Simulation summary

According to r2SCAN meta-GGA, Ba5P4 [Cmce] (-1.5% biaxial strain in the (001) plane) has a strain energy per atom of 3.818 meV/atom and a mean in-plane stress σ$_{∥}$ (positive = tensile) of -1.267 GPa.
At the DFT-LDA level, Ag$_{2}$CuAsS$_{4}$ [#121] shows a computed band-gap energy of 0.00 eV.
According to PET-OMAD-S+D3(BJ) (machine-learned potential), NaPt$_{2}$Te$_{3}$ [#166] (remark: doubtful: it relaxed to a cell whose proportions differ from the given one's by over 8%) has a formation energy per atom of -0.38 eV per atom.
At the r2SCAN meta-GGA level, Ta3CrRu4 [Im-3m] (on the lattice of V3CrRu4) shows a total magnetic moment per atom of 0.48 μB/atom.
At the rev-vdW-DF2 level, BaSrI$_{2}$Cl$_{2}$ [#160] shows a cell volume per atom of 38.7 Å³/atom.
According to PET-OMAD-S (machine-learned potential), MoPt2 [Immm] (-1% uniaxial strain along [010]) has a cell volume per atom of 14.8 Å³/atom. Measurements on unstrained MoPt2 (Immm) find a volume of 14.77 Å³/atom (diffraction).
According to DFT (PBEsol), MgCd$_{5}$S$_{3}$Se$_{3}$ [#156] (remark: without LO-TO splitting) has a highest optical phonon frequency at Γ of 314 cm-1.
According to HSEsol, Cu$_{2}$HgSnSTe$_{3}$ [#8] (at a pressure of 1.5 GPa) (remark: doubtful) has a computed band-gap energy of 0.51 eV.
According to DFT (PBEsol), Cu5In [C2/m] has a formation energy per atom of 0.03 eV per atom.
According to HISS, ZrTiGe [P-62m] has a computed band-gap energy of 0.00 eV.
According to rev-vdW-DF2, CaCuP [#194] has a density of states N(E) averaged over approximately E$_{F}$ ± 0.2 eV of 0.136 states/eV per atom.
According to DFT-LDA, PdNi$_{2}$Ga [#123] has a total magnetic moment per atom of 0.14 μB/atom.
At the PET-OMat-S (machine-learned potential) level, NbOsSb [#216] shows a G$_{H}$ of 66.66 GPa, an E$_{Hill}$ of 177.3 GPa, a stiffness matrix element C11 of 262.2 GPa, a stiffness matrix element C12 of 129.9 GPa, a stiffness matrix element C44 of 67.01 GPa and a polycrystalline Poisson's ratio ν (Hill average) of 0.330.
At the rVV10 level, WTe$_{3}$Se$_{8}$ [#166] shows a formation energy per atom of -0.01 eV per atom.
According to AM05, Cd$_{2}$Hg$_{3}$S$_{3}$Se$_{2}$ [#44] (remark: doubtful: it includes the strain energy of another functional's geometry) has a formation energy per atom of -0.33 eV per atom.
According to DFT (PBEsol), sodium yttrium oxide (NaYO$_{2}$) [#194] (under uniaxial strain of +2% in the [11-20] direction, other dimensions fixed) has a lowest zone-center optical phonon frequency (negative if imaginary) of 30.26 cm-1, an average ε$_{∞}$ of 3.630 and an isotropically averaged refractive index n(λ → ∞) of 1.905.
At the r2SCAN+D4 level, K$_{2}$Na$_{2}$SiCN$_{4}$ [#8] (remark: doubtful: it includes the strain energy of another functional's geometry) shows a mixing enthalpy with respect to C2/m K$_{4}$SiCN$_{4}$ and C2/m Na$_{4}$SiCN$_{4}$ of 50.85 meV/atom.
According to r2SCAN meta-GGA, CaPbO$_{2}$S [#99] has a density of states N(E) averaged over approximately E$_{F}$ ± 0.2 eV of 0.159 states/eV per atom.
According to DFT-LDA, ordered ScSe$_{0.5}$Te$_{0.5}$ [#166] (remark: without LO-TO splitting) has a highest optical phonon frequency at Γ of 267 cm-1.
At the BEEF-vdW level, In$_{4}$GaPAs$_{4}$ [#44] (uniaxial strain ε = -0.8% along [010]) shows a cell volume per atom of 28.1 Å³/atom.
At the DFT (PBEsol) level, CsBa$_{2}$TlI$_{6}$ [#146] shows a formation energy per atom of -1.66 eV per atom.
According to PET-MAD-S 1.6 (machine-learned potential), CdZn4S4Te [R3m] (remark: without LO-TO splitting) has a highest optical phonon frequency at Γ of 340 cm-1.
According to PET-OMat-S (machine-learned potential), Mg$_{4}$SSe$_{2}$Te [#160] has a bulk modulus B$_{0}$ of 42 GPa.
According to HISS, Tl$_{2}$Au$_{2}$Se$_{3}$S [#38] (under uniaxial strain of +2.4% in the [010] direction, other dimensions fixed) (remark: doubtful) has a computed band-gap energy of 0.66 eV.
At the HSE06 hybrid DFT level, CsDyS$_{2}$ [#194] shows a cell volume per atom of 29.0 Å³/atom.
According to DFT (PBEsol), La$_{2}$CuNi$_{2}$ [#71] has a cell volume per atom of 18.8 Å³/atom.
According to r2SCAN meta-GGA, strontium zirconate (SrZrO$_{3}$) [#167] has a cell volume per atom of 14.0 Å³/atom. Experimentally, SrZrO3 (Pnma) has a volume of 13.79 Å³/atom (diffraction).
At the PET-MAD-S 1.6 (machine-learned potential) level, CsInI2 [R-3m] shows a lowest zone-center optical phonon frequency (negative if imaginary) of 21.66 cm-1.
According to r2SCAN meta-GGA, AcLuS3 [Cmcm] has a formation energy per atom of -2.49 eV per atom.
At the r2SCAN meta-GGA level, GaAl$_{2}$As$_{3}$ [#156] (under biaxial strain of -1% in the (10-10) plane) shows a c-axis lattice parameter of 9.725 Å, a mass density of 4.283 g/cm³, a mean nearest-neighbor separation of 2.440 Å, a shortest As–X distance (X in the first shell) of 2.438 Å, a maximum first-shell As–neighbour separation r$_{max}$ of 2.457 Å and a lattice strain perpendicular to the (10-10) planes of 0.619 %.
According to r2SCAN meta-GGA, Sn7Si9 [R3m] has a cell volume per atom of 26.1 Å³/atom.
According to r2SCAN+rVV10, silver plumbite (Ag$_{2}$PbO$_{2}$) [#15] (under biaxial strain of +1.2% in the (010) plane) has a cell volume per atom of 17.1 Å³/atom. As measured, unstrained Ag2PbO2 (C2/c) has a volume of 17.34 Å³/atom (diffraction).